{"compound": "NbNiSi", "space_group": "P-62m", "method": "MACE-MPA-0 (machine-learned potential)", "formation energy from the elements [eV atom⁻¹]": -0.7}
{"compound": "Al5PtNi4", "space_group": "P4/mmm", "method": "r²SCAN-L", "formation energy from the elements [eV atom⁻¹]": -0.7}
{"compound": "Y2SnSe4", "space_group": "C2/m", "method": "MACE-MPA-0 (machine-learned potential)", "formation energy from the elements [eV atom⁻¹]": -1.5}
{"compound": "LaGa6Pd", "space_group": "P4/mmm", "method": "PBEsol", "formation energy from the elements [eV atom⁻¹]": -0.6}
{"compound": "AlGaBaSe4", "space_group": "P4/nbm", "method": "LDA", "remark": "doubtful: it includes the strain energy of another functional's geometry", "formation energy from the elements [eV atom⁻¹]": -1.2}
{"compound": "Ag2KPS4", "space_group": "I-42m", "method": "PBEsol+D3(BJ)", "formation energy from the elements [eV atom⁻¹]": -0.6}
{"compound": "Ag2SiTeO6", "space_group": "R3", "method": "PBEsol", "formation energy from the elements [eV atom⁻¹]": -1.2}
{"compound": "AlZnCuAu", "space_group": "P4mm", "method": "PET-OMat-S (machine-learned potential)", "formation energy from the elements [eV atom⁻¹]": -0.2}
{"compound": "Pt4V", "space_group": "I4/m", "method": "SevenNet-l3i5 (machine-learned potential)", "formation energy from the elements [eV atom⁻¹]": -0.4}
{"compound": "ReMnSrBa2O8", "space_group": "R3m", "method": "r2SCAN", "formation energy from the elements [eV atom⁻¹]": -2.4}
{"compound": "Zn3Ni3Pt3ZrHf2", "space_group": "Imm2", "method": "r²SCAN+rVV10", "formation energy from the elements [eV atom⁻¹]": -0.7}
{"compound": "PdSn2", "space_group": "Fm-3m", "method": "LDA", "formation energy from the elements [eV atom⁻¹]": -0.4, "experiment": "PdSn2 (I41/acd): formation enthalpy = -0.518 eV per atom (at 300 K, by direct drop calorimetry)"}
{"compound": "Tl2OsTi", "space_group": "F-43m", "method": "BEEF-vdW", "formation energy from the elements [eV atom⁻¹]": 0.7}
{"compound": "W3Ge", "space_group": "P4/mmm", "method": "PET-OMAD-S (machine-learned potential)", "formation energy from the elements [eV atom⁻¹]": 0.3}
{"compound": "VCaO2H", "space_group": "P4/mmm", "method": "r2SCAN", "remark": "not the ground state; doubtful", "formation energy from the elements [eV atom⁻¹]": -2.2}
{"compound": "In3PAsN", "space_group": "Imm2", "method": "optB88-vdW", "formation energy from the elements [eV atom⁻¹]": -0.1}
{"compound": "GaCoZnSc", "space_group": "F-43m", "method": "r2SCAN", "formation energy from the elements [eV atom⁻¹]": -0.2}
{"compound": "Zn6Se2TeS3", "space_group": "P1", "method": "PBEsol", "formation energy from the elements [eV atom⁻¹]": -0.7}
{"compound": "Ni3Pd3Ge2Si", "space_group": "P-62m", "method": "PBEsol", "formation energy from the elements [eV atom⁻¹]": -0.6}
{"compound": "RuNdSi3", "space_group": "I4mm", "method": "PBEsol", "formation energy from the elements [eV atom⁻¹]": -0.7}
{"compound": "BaNiGe", "space_group": "P4/nmm", "method": "MACE-MPA-0 (machine-learned potential)", "formation energy from the elements [eV atom⁻¹]": -0.4}
{"compound": "Rh2PdAl", "space_group": "I4/mmm", "method": "HSE06", "remark": "doubtful: it includes the strain energy of another functional's geometry", "formation energy from the elements [eV atom⁻¹]": -0.5}
{"compound": "ordered Cs0.5Rb0.5Cl", "space_group": "P4/mmm", "method": "r2SCAN", "formation energy from the elements [eV atom⁻¹]": -2.2}
{"compound": "ordered In0.2Ga0.8As", "space_group": "Imm2", "method": "r²SCAN+rVV10", "remark": "doubtful: it includes the strain energy of another functional's geometry", "formation energy from the elements [eV atom⁻¹]": -0.4}